Calculated properties

We ran HSE06, on the structure from r2SCANh on rhombohedral LAO (R-3c, rhombohedral) and found that its electronic permittivity in HSE06 is 4.18. In the lab, LaAlO3 (R-3c) shows an electronic permittivity of 4.51 (perovskite, single crystal, FTIR reflectivity with factorized TO-LO fit).
We ran HSE06, on the structure from r2SCAN on beta-tellurium dioxide (Pbca, orthorhombic) and found that its electronic permittivity in HSE06 is 4.30. In the lab, TeO2 (alpha, tetragonal paratellurite, P41212) shows an electronic permittivity of 5.38 (single crystal, along c, 300 K, FT-IR reflectance).